Simulation summary

According to rVV10, SnSTe [P2_1/c] has a volume of 32.9 Å³/atom.
According to EAM (force field), L12 FePd3 has a volume of 14.0 Å³/atom.
At the SevenNet-l3i5 (machine-learned potential) level, ZrTiCoPd [P4mm] shows a volume of 16.2 Å³/atom.
At the PBEsol+D3 level, gamma′-GaSe shows a volume of 23.8 Å³/atom. Measurements on GaSe (P63/mmc) find a volume of 24.24 Å³/atom (diffraction).